Calculated properties

## tetragonal In1 Pt2 U1 (I4/mmm), (001)-plane biaxial strain: +3%, cell clamped out of plane
PBEsol+SOC results
net spin moment: 0.00 μB per atom

## rhombohedral I1 S1 Sm1 (R$\bar{3}$m)
HSE06+D3(BJ) results
net spin moment: 1.67 μB per atom

## Fe2AlB2 (Cmmm), +1.2% uniaxial strain along [100]
SCAN results
net spin moment: 0.60 μB per atom
measured: Fe2AlB2 (Cmmm): net moment 0.48 μB/atom (at 2 K, by magnetometry, on a single crystal)

## tetragonal Cr1 Ra1 S2 (P4/nmm), under biaxial strain of +3% in the (001) plane
HSE06 results
net spin moment: 1.00 μB per atom

## tetragonal Co2 Fe6 Ni1 Pd1 (P4mm)
PBEsol results
net spin moment: 2.06 μB per atom

## tetragonal Ni1 Pt3 (P4/nmm), using the IrPt$_3$ cell parameters
PBEsol results
net spin moment: 0.29 μB per atom

## Li3MgCr2Pd18 (I4mm)
r2SCAN results
remark: not the ground state
net spin moment: 0.26 μB per atom

## cubic Cr1 Fe4 V1 (F$\bar{4}$3m)
BEEF-vdW results
remark: doubtful
net spin moment: 1.48 μB per atom

## HfAuMn (I4mm)
r2SCAN results
remark: not the ground state
net spin moment: 0.00 μB per atom

## tetragonal Cl5 K2 Ni1 (I4mm)
r2SCAN+SOC results
net spin moment: 0.12 μB per atom

## tetragonal Fe3 Hf4 Mn1 (P4/mmm)
PBEsol results
net spin moment: 0.00 μB per atom

## tetragonal Co2 Cr1 Mo1 Ti4 (P4/mmm)
HSE06 results
net spin moment: 0.53 μB per atom

## LaCr4Se8 (R-3m), spins alternating (10-10) planes
LAK results
net spin moment: 0.01 μB per atom

## MnSe (P63/mmc), spins up-up-down-down
PBEsol+SOC results
net spin moment: 0.00 μB per atom

## orthorhombic Co5 Ni3 Pt2 (Amm2), under +4.5% shear between [010] and [001]
PBEsol results
net spin moment: 1.13 μB per atom

## La2NiPtO6 (C2/m), spins 120° spiral
WC results
net spin moment: 0.00 μB per atom